Simulation summary

- hexagonal perovskite Ba5Nb4O15: r2SCAN+rVV10 cell volume per atom 14.2 Å³ per atom [measured: volume = 14.28 Å³/atom (298 K, diffraction)]
- BaMn2Si2O7 (C2/c, #15): r2SCAN+U cell volume per atom 13.8 Å³ per atom
- KV(HPO4)(PO4) (Pc, #7): r2SCAN+U cell volume per atom 12.9 Å³ per atom
- ZrFeIr (Imma, #74): r²SCAN cell volume per atom 15.9 Å³ per atom
- BaNi2Si2 (Cmcm): r²SCAN cell volume per atom 19.7 Å³ per atom [measured: volume = 19.70 Å³/atom (diffraction)]
- Ho6OsO12 (R-3, #148): r²SCAN cell volume per atom 13.2 Å³ per atom
- Ba8In2Ga (C2/m, #12): r²SCAN cell volume per atom 45.9 Å³ per atom
- FeIr4 (I4/m, #87): r²SCAN cell volume per atom 13.9 Å³ per atom